How well do first-principles methods describe C2H8N10O4 (P21/c)?

### Volume
| source | value | notes |
|---|---|---|
| lab | 8.45 Å³/atom | 20 K, diffraction |
| lab | 8.71 Å³/atom | 298 K, diffraction |
| lab | 8.52 Å³/atom | 100 K, diffraction |
| r2SCAN+rVV10 | 8.2 Å³/atom | calculated |